Task: estimate the r2SCAN result for Ir3B (space group R-3c).
Answer: density 18.93 g/cm³, energy above competing phases 272 meV/atom, cohesive energy 6.77 eV/atom and states at Fermi level 0.86 per eV per atom

When Zn2CaGe2 (I4/mmm) is measured, the volume is 19.23 Å³/atom (diffraction).
Q: What does r2SCAN give for Zn₂CaGe₂ (space group I4/mmm)?
A: The volume is 19.2 Å³ per atom.

Task: estimate the HSE06, with r2SCAN's spin-orbit correction result for CuMg2AlTe4 (space group I-42m) (wavelength: 355, thickness: 2000, diameter: 80, bias: 5, gap: HSE06, bands: semilocal).
Answer: calculated band gap in the photodiode 2.40 eV

Task: estimate the HSE06 result for ZnGa2Te4 (space group I-42m).
Answer: net moment 0.00 μB per atom

Q: What does PBE0 give for Lu₂O₃ (space group C2/m)?
A: The net moment is 0.00 μB per atom.

Task: estimate the phonons at Γ and the response to a field (r2SCAN+rVV10) result for CdTe2 (space group Pa-3) (temperature: 600, bands: hse06, carriers: electrons, doping: 19).
Answer: static permittivity, as AMSET was given it 21.0 and polar phonon's effective energy 14 meV

Task: estimate the r2SCAN+rVV10 result for Ti2SeS3 (space group C2/m).
Answer: net moment 0.00 μB per atom

Q: What does r2SCAN+rVV10 give for (C₂H₆)(CH₄)(HCl)₂(PClF₂) (space group P1)?
A: The volume is 13.0 Å³ per atom.

Q: What does G0W0@r2SCAN (with r2SCAN's spin-orbit coupling added) give for B3 BeTe?
A: The calculated least direct gap by G0W0 with spin-orbit coupling is 4.75 eV and the calculated excess of the least direct gap over the band gap by G0W0 with spin-orbit coupling is 1.79 eV.

In experiments on GaN (2H, P63mc), the band gap is 3.39 eV (direct).
Task: estimate the HSE06 result for 4H-GaN.
Answer: calculated band gap 3.10 eV

Q: What does r2SCAN give for AlIrTaLi (space group F4̄3m)?
A: The volume is 14.4 Å³ per atom.

Task: estimate the r2SCAN result for RuV₂Si (space group Ama2).
Answer: density 7.53 g/cm³, energy above competing phases 12 meV/atom, cohesive energy 5.70 eV/atom and states at Fermi level 0.54 per eV per atom

Q: What does r2SCAN give for the (210) Al₃Ga₂P₃Se₃ surface (space group Pmc2₁) (remark: perhaps lowered by a distortion)?
A: The surface energy is 0.61 J/m².

Task: estimate the r2SCAN result for the (101̄) Y₆N₅ surface (space group C2/m).
Answer: surface energy 1.10 J/m²

Q: What does r2SCAN+rVV10 give for RbSnCl3 (space group Pnma)?
A: The calculated band gap is 3.42 eV.

When VSi2 (P6222) is measured, the work function is 3.2 eV (298 K).
Task: estimate the r2SCAN result for the (100) VSi₂ surface (space group Fddd).
Answer: work function 4.70 eV

Task: estimate the strained cells' levels (r2SCAN, without spin-orbit coupling) result for CdZn7Se8 (space group F-43m).
Answer: electrons' deformation potential 6.0 eV

Task: estimate the HSE06 result for CsRb2InAs2 (space group Ibam).
Answer: calculated band gap 1.03 eV

Q: What does r2SCAN give for PtLaTe (space group Pnma)?
A: The shear modulus is 18 GPa and the Young's modulus is 50 GPa.

Task: estimate the HSE06 result for BeMgTe₂ (space group Pna2₁).
Answer: net moment 0.00 μB per atom

Task: estimate the HSE06 result for Mg₃Li₂Rb₂H₄F₆ (space group I4/mmm).
Answer: calculated band gap 6.14 eV

Task: estimate the r2SCAN+rVV10 result for YInSnTe3 (space group P3m1).
Answer: volume 33.0 Å³ per atom

Q: What does phonons alone in r2SCAN, at 300 K give for MgSc₄B₄ON₂ (space group P3̄m1)?
A: The mean free path of electrons at 300 K in r2SCAN, with any correction for spin-orbit coupling is 11.7 nm and the phonon-limited resistivity at 300 K in r2SCAN, with any correction for spin-orbit coupling is 21.39 μΩ cm.

Q: What does HSE06 give for Ge₃P₅ (space group C2/m)?
A: The calculated band gap is 1.21 eV.

Q: What does r2SCAN give for the (112̄) CrMnSe₂ surface (space group C2/m)?
A: The surface energy is 0.52 J/m².

Q: What does LDA give for Ga₂BaLi₂O₂N₂ (space group P4₂/m)?
A: The calculated band gap is 2.50 eV.

Q: What does r2SCAN give for AlSi₂ (space group I4₁/amd)?
A: The energy of formation is 0.23 eV per atom.

Task: estimate the r2SCAN+DMFT at 600 K with a U on the anions, paramagnetic, at long wavelengths result for VBiO₃ (space group P2₁/c) (double counting: following, bands: r2scan, kelvin: 600, wavelength: 633).
Answer: long-wave refractive index by DMFT 2.32

Q: What does PBEsol give for orthorhombic NiGe (space group Pnma)?
A: The phonon-limited resistivity at 300 K along the best direction is 9.07 μΩ cm, the ratio of the highest to the lowest resistivity by direction is 1.23, the phonon-limited resistivity at 77 K by Ziman's formula is 1.50 μΩ cm, the rise of the phonon-limited resistivity with temperature at 300 K is 0.366 % per K, the Drude lifetime of the electrons at 300 K is 18.9 fs and the plasma energy in PBEsol is 5.02 eV.

Task: estimate the Ziman's formula (on r2SCAN's electron-phonon coupling, with PBEsol's spin-orbit correction) result for ordered Hf₀.₅Zr₀.₅N (space group P6₃/mmc) (spin-orbit: if heavy).
Answer: rise of the phonon-limited resistivity with temperature at 300 K in r2SCAN, with any correction for spin-orbit coupling 0.457 % per K

Task: estimate the r2SCAN+U result for Cu₂AgNaO₄ (space group P1̄).
Answer: shear modulus 40 GPa and Young's modulus 107 GPa

Task: estimate the r2SCAN+rVV10 result for CdCs₂GeTe₄ (space group I4̄2m).
Answer: volume 37.8 Å³ per atom